Computed values

Cu4TiS4 (P-43m, No. 215)
functional: DFT-HSE06
calculated least direct gap: 2.60 eV

YHCl (R-3m, No. 166)
functional: vdW-DF-cx
net magnetic moment: 0.00 μB per atom

H2N–Si–Si–H dimers at −1% strain
functional: DFT-PBE
strain and crowding energy: 0.06 eV per dimer

PbHfO4 (P-421m)
functional: r2SCAN+rVV10
net magnetic moment: 0.00 μB per atom

GdHSe (P-6m2, No. 187)
functional: the Hubbard-I limit (on PBEsol, with multiplets scaled to measurement)
f ion's valence in the Hubbard-I limit: 3
energy to bring an electron from the filled bands into the f shell, in the Hubbard-I limit: 6.4 eV

CoRh3O6 (P2_1, No. 4)
functional: DFT-r2SCAN
net magnetic moment: 0.00 μB per atom

Zr2Ir (I4/mcm, No. 140), (101) facet
functional: DFT-PBE
surface energy: 1.76 J/m²

AcSi2 (P6/mmm, No. 191), (10-11) facet
functional: DFT-PBE
work function: 3.56 eV

LaIrSi2 (Cmcm)
functional: DFT-r2SCAN
density: 8.27 g/cm³
energy above competing phases: -4 meV/atom
cohesive energy: 6.10 eV/atom
states at Fermi level: 0.47 per eV per atom

Ta2CdC (P6_3/mmc, No. 194)
functional: r2SCAN+rVV10
volume: 15.3 Å³ per atom

zb-SiC layer (thickness d = 10 µm, doping N = 5 × 10¹⁵ cm⁻³)
functional: Band-to-band tunnelling model with HSE06 gap and PBE momentum matrix elements
remark: an upper limit
log10 of the tunnelling current at breakdown: -20 A/cm²

CsBe2BS4 (Ima2, No. 46)
functional: DFT-HSE06
calculated band gap: 4.22 eV

Rb2MgCl4 (I4/mmm)
functional: DFT-r2SCAN
electronic permittivity by r2SCAN: 2.51

Ag3Bi5Br12 (R3, No. 146)
functional: DFT-r2SCAN
net magnetic moment: 0.00 μB per atom

InP with 9×10¹⁴ cm⁻³ Cd at +0.53% strain
functional: VASP (r2SCAN)
binding energy: 42.9 meV
rms radius: 2.39 nm
freeze-out temperature: 78.0 K

Ga-doped Ge (10^20.25 cm⁻³) grown at 900 °C
functional: HSE (25% exact exchange in Si, 33% in Ge) defect energies with mass action
remark: in holes, at the solubility limit
log10 of the doping limit per cm³: 20.72